| crystal | space group | system | theory | remark | calculated band gap [eV] | experiment |
|---|---|---|---|---|---|---|
| tetragonal La₂Pt₂In | P4/mbm | - | WC+SOC | - | 0.00 | - |
| triclinic Ti₂Ta₂C₃ | P-1 | - | HISS+SOC | - | 0.00 | - |
| trigonal Li₂RuBr₆ | P-31m | - | HSE06+D3(BJ) | doubtful | 1.17 | - |
| tetragonal Sc₂NiAl | P4/mmm | - | HSEsol | - | 0.00 | - |
| monoclinic Rb₂InGaAs₂O | Cm | - | r2SCAN meta-GGA | - | 1.36 | - |
| rhombohedral Ge₄P₅N₃ | R3 | - | WC | - | 0.00 | - |
| YNb₂B₆ | - | thin film exposing the (10-10) face, about 14 Å thick ({11-20} on the underlying hexagonal axes), with Cr for the outermost Nb | DFT (PBEsol) | - | 0.00 | - |
| (110) tetragonal Au₄Al₃ surface | I4/mmm | 12.2 Å film | SCAN+rVV10 | - | 0.00 | - |
| CeCu₂Si₂ | - | thin film exposing the (100) face, about 8 Å thick | MS0 | - | 0.00 | - |
| rhombohedral Mg₂HfTiO₆ | R3 | - | r2SCAN meta-GGA | - | 3.88 | - |
| TiTaWAl | - | thin film exposing the (110) face, about 12 Å thick, with Ga for the outermost Al | HSE06 hybrid DFT | - | 0.00 | - |
| monoclinic Hf₄Zr₄C₄N | C2/m | - | r²SCAN+SOC | - | 0.00 | - |
| (110) tetragonal Ta₃NbMo₂ surface | P4/mmm | 4.5 Å film | HSE06 hybrid DFT | - | 0.00 | - |
| monoclinic MnCoPt₂Ni₂ | P2/m | - | HISS | - | 0.00 | - |
| monoclinic In₄GaP₂As₃ | C2 | - | HISS | - | 1.24 | - |
| (10-10) trigonal Mg₃RhPt₂ surface | P-3m1 | 7.6 Å film | r²SCAN+SOC | - | 0.00 | - |
| CaH2F4 | Fddd | (010) surface, 12.6 Å film | r2SCAN meta-GGA | - | 8.06 | - |
| monoclinic Mo₂Se₃Te | P2/m | atomically thin sheet, 3 layers | HSE12s | - | 1.29 | Mo2Se3Te (alloy, P63/mmc): optical gap 1.42 eV (1 layer, photoluminescence peak) |
| orthorhombic YRh₂B₂C | Fmmm | - | PBEsol+DMFT | - | 0.00 | - |
| tetragonal TaFePt₂ | I4/mmm | - | rev-vdW-DF2 | - | 0.00 | - |
| ScPtGa | Pnma | (010) surface, 8.7 Å film | HISS+SOC | - | 0.00 | - |
| (11-20) trigonal Mg₂Cd₂S₃Te surface | P3m1 | 8.4 Å film | HSE06 hybrid DFT | - | 2.61 | - |
| (100) triclinic BaAgF₅ surface | P-1 | 8.3 Å film | HISS | - | 3.67 | - |
| orthorhombic Bi₂Se₂ICl | Pmn2₁ | - | HSE06@PBE | - | 2.15 | - |